Within DFT (PBEsol), HgPb$_3$SeTe$_3$ [Amm2, orthorhombic] is found to have a cell volume per atom of 31.8 Å³ per atom.
Within DFT (PBE), TaW [Cmmm, orthorhombic] is found to have a cell volume per atom of 16.9 Å³ per atom.
Cu$_2$In$_2$STe$_3$ [C2, monoclinic] was studied in DFT (PBE), where its cell volume per atom equals 28.5 Å³ per atom.
HfSi$_4$Ta [C2/m, monoclinic] was studied in DFT (r2SCAN), where its cell volume per atom equals 15.5 Å³ per atom.
Experimentally, SnO (P4/nmm) has a volume of 17.46 Å³/atom (diffraction). Within rev-vdW-DF2, α-tin monoxide [P4/nmm, tetragonal] is found to have a cell volume per atom of 17.9 Å³ per atom.
Within DFT (r2SCAN), BiBr$_2$O$_8$Sb$_3$Y$_2$ [I4mm, tetragonal] is found to have a cell volume per atom of 16.6 Å³ per atom.
Within PET-OMat-S (machine-learned potential), AlCuNi [I4mm, tetragonal] is found to have a cell volume per atom of 12.1 Å³ per atom.
CN$_2$NbTa$_2$ [Amm2, orthorhombic] was studied in DFT (PBE), where its cell volume per atom equals 11.8 Å³ per atom.
Within PET-MAD-S 1.6 (machine-learned potential), FHNa$_2$ [P4/mmm, tetragonal] is found to have a cell volume per atom of 12.6 Å³ per atom.
In2PSb [R3m] was studied in SevenNet-0 (machine-learned potential), where its cell volume per atom equals 31.4 Å³ per atom.
Al$_2$AsGaP$_2$ [P3m1, trigonal] was studied in PET-OMat-S+D3(BJ) (machine-learned potential), where its cell volume per atom equals 21.0 Å³ per atom.
Within DFT (PBEsol), Nb$_2$O$_8$ScY [P2, monoclinic] is found to have a cell volume per atom of 11.6 Å³ per atom.